Within HSE06+D3(BJ), Ga4Se3S (P63mc, no. 186) is found to have a bulk modulus B of 38 GPa.
SrZnSi (P63/mmc, no. 194) (on the lattice of BaZnSi) was studied in DFT-HSE06, where its DOS within ~0.2 eV of EF equals 0.180 states/eV per atom.
Within DFT-HSE06, Mg2NiSi (P63/mmc, no. 194) is found to have a DOS within ~0.2 eV of EF of 0.278 states/eV per atom.
W10AgAu (C2/m, no. 12) was studied in DFT-r2SCAN (remark: without LO-TO splitting), where its highest optical phonon frequency at Γ equals 219 cm^-1.
Within DFT-PBEsol, Rb2AuI (R-3m, no. 166) is found to have an ε(0) of 6.
Within MS0, Ru3As2 (P-3m1, no. 164) is found to have an enthalpy of formation of -0.1 eV atom⁻¹.
Within DFT-PBEsol, PdNiCuSn (I-4m2, no. 119) is found to have a DOS within ~0.2 eV of EF of 0.440 states/eV per atom, an average Fermi velocity of 6.370 10⁵ m/s, a shear modulus (VRH average) of 48.71 GPa, a Young's modulus (Voigt–Reuss–Hill average) of 133.3 GPa, an elastic modulus C11 of 207.2 GPa and an elastic modulus C12 of 140.1 GPa.
Within WC, FeBe3 (P4/mmm) (+1.6% uniaxial strain along [110]) (remark: not the ground state) is found to have a magnetic moment per atom of 0.0 μ_B/atom.
Within DFT-PBEsol, Ca2MgSe3 (Immm, no. 71) is found to have a directionally averaged hole effective mass (harmonic mean) of 0.375 m0, a shear modulus (VRH average) of 35.10 GPa, a Young's modulus (Voigt–Reuss–Hill average) of 86.91 GPa, a median energy of optical excitations of 5.452 eV and a ν (Hill average) of 0.238.
NbWAl (Imma, no. 74) was studied in DFT-r2SCAN, where its density equals 10.17 g cm⁻³, its mean distance to the closest neighbouring atom equals 2.733 Å, its cell length a equals 5.161 Å, its unit-cell edge length b equals 5.174 Å, its c-axis length equals 7.429 Å and its avg. NN distance at the W site (6 neighbors) equals 2.597 Å.
Within DFT-PBEsol, Cs3RbTe2 (P-4m2) (+1.5% biaxial strain in the (001) plane) (remark: without LO-TO splitting) is found to have a highest optical phonon frequency at Γ of 77 cm^-1.
Ni2CuAl3 (P-3m1, no. 164) (on the lattice of Pd2CuAl3) was studied in DFT-PBEsol, where its DOS within ~0.2 eV of EF equals 0.291 states/eV per atom.
Within PBEsol on HSE06 bands+SOC, SnGeO4 (Cmmm, no. 65) is found to have an isotropic average of the electron mobility at T = 300 K of 409.3 cm² V⁻¹ s⁻¹, a 300 K electron mobility averaged within the strain plane of 362.1 cm² V⁻¹ s⁻¹ and a μe,⊥(300 K) along the strain-plane normal of 503.7 cm² V⁻¹ s⁻¹.
BaZrO3 (Imma, no. 74) was studied in DFT-HSE06, where its density equals 6.231 g cm⁻³, its cell length a equals 5.929 Å, its unit-cell edge length b equals 8.384 Å and its c-axis length equals 5.931 Å. In experiments on BaZrO3 (Pm-3m), the density is 6.26 g/cm³ (pycnometry).
Within DFT-HSE06, CuScS2 (I-42d, no. 122) (+1.12% shear strain between [001] and [110]) is found to have a calculated band gap Eg of 2.2 eV. When unstrained CuScS2 (P3m1) is measured, the band gap is 2.05 eV (powder, diffuse reflection spectroscopy).
Within DFT-r2SCAN, Tl4SbBi3 (P-43m) is found to have a cell volume per atom of 40 Å^3/atom.
Within r2SCAN+SOC, Lu2Rh3Ge (R-3m) is found to have a cell volume per atom of 17 Å^3/atom.
RbF2 (I4/mmm, no. 139) (+3% uniaxial strain along [100]) was studied in DFT-r2SCAN, where its DOS within ~0.2 eV of EF equals 1.392 states/eV per atom, its average Fermi velocity equals 1.217 10⁵ m/s, its elastic strain energy equals 1.292 meV/atom and its stress along the uniaxial loading direction (positive for tension) equals 0.813 GPa.
Hf2Ru (P4/mmm, no. 123) was studied in MACE-MPA-0 (machine-learned potential), where its cell volume per atom equals 19 Å^3/atom.
Within DFT-r2SCAN, hcp Pb (P63/mmc, no. 194) (started as C2/m) is found to have a DOS within ~0.2 eV of EF of 0.529 states/eV per atom, an average Fermi velocity of 12.09 10⁵ m/s, a shear modulus (VRH average) of 11.15 GPa, a Young's modulus (Voigt–Reuss–Hill average) of 30.89 GPa, a ν (Hill average) of 0.385 and a longitudinal acoustic velocity (polycrystalline average) of 2.314 km/s. When Pb (Fm-3m) is measured, the shear modulus is 5.5 GPa (typical value), the Young's modulus is 16 GPa (thin rod), the Poisson's ratio is 0.43 (298 K) and the longitudinal speed of sound is 1.96 km/s (298 K).
Within DFT-HSE06, Ta3Cr5 (P4/mmm, no. 123) is found to have a calculated band gap Eg of 0.0 eV.
Within DFT-HSE06, Ga3NPSb (P3m1, no. 156) (at 6 GPa) is found to have a lowest optical-branch frequency at the BZ center (negative for an imaginary mode) of 42.72 cm^-1.
Within DFT-HSE06, TiPd2 (I4/mmm) (+3% uniaxial strain along [100]) is found to have a lowest optical-branch frequency at the BZ center (negative for an imaginary mode) of 134.8 cm^-1.
Within HSE06+D3, CdI2-type NiO2 (-0.8% uniaxial strain along [1-100]) is found to have a cell length a of 2.745 Å, a density of 4.993 g cm⁻³, a mean distance to the closest neighbouring atom of 1.841 Å, a smallest first-neighbour distance of nickel of 1.841 Å, a first-shell Ni bond distance (max.) of 1.846 Å and a mean lateral strain ε_lat of 0.188 %.